Simulation summary

HfPtSi (F-43m), at 7.5 GPa by PET-MAD-S 1.6+D3(BJ) (machine-learned potential) -> volume per atom 17.7 A^3/atom; vs experiment: HfPtSi (Pnma) at ambient pressure: volume = 15.91 Å³/atom (diffraction)
palladium tin silicide (Pd5SnSi) (P4/mmm) by DFT (r2SCAN) -> volume per atom 15.7 A^3/atom
Sc3Ru2Ni (P4/mmm) by hybrid DFT (HSE06) -> volume per atom 16.1 A^3/atom
Nb3Ru4Ag intermetallic (I4/mmm) by hybrid DFT (HSE06) -> volume per atom 15.4 A^3/atom
strontium peroxide (C2/c), pressure: 5 GPa by SCAN+rVV10 (remark: doubtful) -> volume per atom 13.1 A^3/atom; vs experiment: SrO2 (I4/mmm) at ambient pressure: volume = 13.76 Å³/atom (diffraction)
CoFe8 (I4/mmm) by HISS -> volume per atom 10.1 A^3/atom
Cd3MgSeTe3 (Pmm2) by optPBE-vdW -> volume per atom 34.2 A^3/atom
LaZr3 intermetallic (P4/mmm) by hybrid DFT (HSE06) -> volume per atom 26.5 A^3/atom
SrCa2As2 (P-3m1) by DFT-PBEsol -> volume per atom 29.6 A^3/atom
Ba4N2HBr (R-3m), -1.5% biaxial strain in the (0001) plane by PET-OMat-S (machine-learned potential) -> volume per atom 26.9 A^3/atom
AuY2LiO2Te2 (P-4m2) by hybrid DFT (HSE06) -> volume per atom 19.7 A^3/atom
Hg3SSe2 (P3m1), pressure: 4 GPa by mBEEF -> volume per atom 26.6 A^3/atom